According to r2SCAN+rVV10, BeTlLiCl6 (space group No. 1) has a formation energy per atom of -1.41 eV atom⁻¹. According to r2SCAN+rVV10, KCa2YO4 (space group Cm) has a formation energy per atom of -3.12 eV atom⁻¹. Experimentally, SnAg3 (Pmmn) has a formation enthalpy of -18.76 kJ/mol (298.15 K, solid-state EMF at 327-427 K). At the r²SCAN level, SnAg3 (space group No. 139) shows a formation energy per atom of 0.04 eV atom⁻¹. At the r²SCAN level, ZnBe2P2 (space group No. 164) shows a formation energy per atom of -0.23 eV atom⁻¹. According to r2SCAN+rVV10, AcKSiTe4 (space group No. 4) has a formation energy per atom of -1.07 eV atom⁻¹. According to r²SCAN, SnRuZrLi (space group No. 216) has a formation energy per atom of -0.52 eV atom⁻¹. At the r²SCAN level, NiZr6Te2 (space group No. 189) shows a formation energy per atom of -0.66 eV atom⁻¹. At the r²SCAN level, CsSbO2 (space group No. 15) shows a formation energy per atom of -1.63 eV atom⁻¹.